| formula | symmetry | system | functional | theoretical bandgap [eV] | lab value |
|---|---|---|---|---|---|
| ordered GaTe0.5Se0.5 | P-3m1 | free-standing 2D crystal, N = 3 layers | LAK | 1.33 | GaTe0.5Se0.5 (alloy, monoclinic, C2/m): band gap 1.8 eV (nanostructure, photoluminescence) |